Calculations on monoclinic Ru-Cu-Al compound Ru2CuAl6 (space group C2/m, No. 12) (uniaxial strain ∥ [100]: -1.2%) with DFT-PBEsol yield an atomic volume of 14 Å^3/atom. With LDA+SOC, we obtain for niobium an atomic volume of 17 Å^3/atom. In the lab, it shows a volume of 18.56 Å³/atom (diffraction). Calculations on Te (space group Pm-3m) with PET-OMAD-S (machine-learned potential) yield an atomic volume of 31 Å^3/atom. In the lab, Te (P3221) shows a volume of 33.77 Å³/atom (diffraction). With DFT-PBEsol, we obtain for Hf2Zr2C3O (space group R-3m) (at 5 GPa) an atomic volume of 12 Å^3/atom. Calculations on hexagonal Ti-Pb compound Ti5Pb3 (space group P63/mcm, No. 193) with SOGGA yield an atomic volume of 19 Å^3/atom. Calculations on 4H-Ag (space group P63/mmc) with GFN1-xTB (tight binding) yield an atomic volume of 19 Å^3/atom. In the lab, it shows a volume of 18.04 Å³/atom (diffraction). Calculations on Lu2NO (space group R-3m) with DFT-r2SCAN yield an atomic volume of 13 Å^3/atom. With mBEEF, we obtain for hexagonal Au-Bi compound Au2Bi3 (space group P63/mmc, No. 194) an atomic volume of 27 Å^3/atom. With DFT-r2SCAN, we obtain for triclinic Sn2GeTeSe3 (space group P1, No. 1) (42% unlike-species pairs, P1 ordering) an atomic volume of 28 Å^3/atom. Calculations on tetragonal U-Ru-Al compound URuAl5 (space group P4/mmm, No. 123) with MACE-MPA-0 (machine-learned potential) (remark: not the ground state) yield an atomic volume of 18 Å^3/atom. Calculations on rhombohedral ordered ScIn0.5Ga0.5O3 (space group R3, No. 146) (uniaxial strain ∥ [11-20]: +1.5%) with DFT-PBEsol yield an atomic volume of 11 Å^3/atom. With DFT-r2SCAN, we obtain for orthorhombic CsLaCdTe3 (cesium lanthanum cadmium telluride) (space group Cmcm, No. 63) (uniaxial strain ∥ [100]: +1.5%) an atomic volume of 41 Å^3/atom. Experimentally, unstrained CsLaCdTe3 (Cmcm) has a volume of 39.28 Å³/atom (293 K, diffraction). Calculations on orthorhombic CdMnSSe (space group Pmm2, No. 25) (antiferromagnetic order between adjacent (110) planes) with DFT-PBEsol yield an atomic volume of 24 Å^3/atom. Calculations on orthorhombic copper(I) dicyanamide (space group Cmcm, No. 63) with r2SCAN+D3(BJ) yield an atomic volume of 13 Å^3/atom. Calculations on cubic Mg-Y-Cu compound MgYCu2 (space group Fm-3m, No. 225) with DFT (LDA) yield an atomic volume of 17 Å^3/atom. Calculations on tetragonal NpCuPO (space group P4/nmm, No. 129) (uniaxial strain ∥ [001]: +0.8%) with PET-OMat-S (machine-learned potential) yield an atomic volume of 15 Å^3/atom. When unstrained NpCuPO (P4/nmm) is measured, the volume is 14.57 Å³/atom (100 K, diffraction). With PBEsol+D3(BJ), we obtain for cubic magnesium (space group Im-3m, No. 229) an atomic volume of 21 Å^3/atom. In the lab, Mg (P63/mmc) shows a volume of 23.24 Å³/atom (diffraction). With DFT-r2SCAN, we obtain for orthorhombic ordered Cd0.2Hg0.8Se0.2Te0.8 (space group Imm2, No. 44) (under biaxial strain of -1% in the (001) plane) an atomic volume of 34 Å^3/atom. With r2SCAN+D3(BJ), we obtain for Y3CuO (space group P4/mbm) an atomic volume of 20 Å^3/atom. With DFT-r2SCAN, we obtain for Cu3AsS3Se (space group Cm) (-1.5% biaxial strain in the (010) plane) an atomic volume of 19 Å^3/atom. Calculations on Cd3Hg2S4Te (space group Imm2) with PET-OMat-S (machine-learned potential) yield an atomic volume of 28 Å^3/atom. With DFT-PBEsol, we obtain for tetragonal Hf-Ru-Fe compound Hf3Ru2Fe (space group P4/mmm, No. 123) (at 12 GPa) an atomic volume of 15 Å^3/atom. Calculations on TiW5Al2 (space group P-4m2) with EAM (force field) yield an atomic volume of 17 Å^3/atom. With PET-MAD-S 1.6 (machine-learned potential), we obtain for orthorhombic Nb3AlN (niobium aluminum nitride) (space group Cmcm, No. 63) an atomic volume of 15 Å^3/atom.